compound; space group; case; theory; calculated smallest direct gap [eV]; observed
cubic strontium titanium oxide; -; uniaxial strain ε = +1.5% along [111]; LDA; 2.105; unstrained SrTiO3 (Pm-3m): smallest direct gap 3.74 eV (photoelectrolysis quantum efficiency)
cubic BaTiO3; Pm-3m; -1.6% uniaxial strain along [110]; RPBE; 1.833; unstrained BaTiO3 (Pm-3m): band gap 3.41 eV (thermal gap from high-temperature equilibrium conductivity (above 600 C), conductivity minimum vs PO2)
Sn5O6; P21/c; +2.4% uniaxial strain along [001]; PBE0; 3.210; -
lithia (Li₂O); Fm-3m; at 6 GPa; HSE06@PBE; 7.631; -
SnGeSSe3; P3m1; -; r²SCAN+D3(BJ); 0.794; -
CdHgZn2S4; P3m1; +2% biaxial strain in the (0001) plane; HSE06@PBE; 1.655; -
ZrSn3C4; P-43m; -; HSE06@PBE; 3.081; -
AlBN₂; P3m1; uniaxial strain ε = -1.2% along [0001]; PBEsol; 5.095; -
lanthanum zirconate pyrochlore; -; -; PBE; 4.039; -
InGa3Se3S; P3m1; +4.5% uniaxial strain along [1-100]; PBE; 0.239; -
HfZrS4; P2/m; -1% biaxial strain in the (100) plane; GW (G₀W₀@PBE); 1.698; -
alpha-quartz silicon dioxide; P3₂21; biaxial ε∥ = +0.8%, (0001) plane; PBE0@PBE; 8.567; unstrained SiO2 (P42/mnm): optical gap 8.75 eV (single crystal, 290 K, optical absorption threshold)
KSrLaWO₆; F-43m; -; PBE; 2.580; -
CaMgAsBr; Pmm2; keeping the CaMgAsI lattice; HSE06; 1.899; -
W₂SeTe₃; P3m1; under biaxial strain of -2.4% in the (0001) plane, other dimensions fixed; PBE; 1.016; -
rock-salt lead(II) selenide; -; -; r2SCAN; 0.670; smallest direct gap 0.29 eV (rocksalt, 300 K)
strontiofluorite (strontium fluoride); -; biaxial ε∥ = -2%, (110) plane; GW (G₀W₀@PBE); 10.35; -
YLuZr₂O₇; Imma; keeping the LaLuZr₂O₇ lattice; r²SCAN0; 5.337; -
Y₃Sc₂In₃N₈; Cm; biaxial ε∥ = +3%, (010) plane; PBE0; 2.580; -
PbTi2SnO6; P4/mmm; -; PBE0; 2.777; -
NaAgF₂; P4/mmm; -; PBEsol; 1.914; -
spinel magnesium orthosilicate; -; -; PBE0; 7.378; Mg2SiO4 (forsterite, Pnma): band gap 8.4 eV (single crystal)
Ag₂Al₂SeS₃; C2; biaxial ε∥ = -3%, (001) plane; HSE06@PBE; 2.981; -
TiBr2; -; sheet, +2.4% uniaxial strain along a shortest lattice vector, other dimensions held; HSE06; 0.746; -
Cd₂SSe; P3m1; at 2 GPa; HSE06@PBE; 1.688; -
Ba₃Ti₂PbO₉; Cmmm; -; optB88-vdW; 1.891; -
ScCu₂InO₄; P312; -; HSE06; 2.632; -
CdHgSeTe; R3m; biaxial ε∥ = +3%, (0001) plane; HSE06+D3(BJ); 0.331; -
zinc-blende CdSe; F-43m; -; GW (G₀W₀@PBEsol); 1.215; band gap 1.7 eV (sphalerite, 300 K, direct)
BaCuTeF; P4/nmm; -; RPBE; 0.899; band gap 2.3 eV (298 K, bulk sample)
TaO2F; P42/mmc; -1.6% biaxial strain in the (100) plane; PBE; 2.648; unstrained TaO2F (Pm-3m): optical gap 4.1 eV (powder, diffuse reflectance)
Sn₂S₃Se; P3m1; under biaxial strain of +2% in the (0001) plane, other dimensions fixed; PBE0@PBE; 2.545; -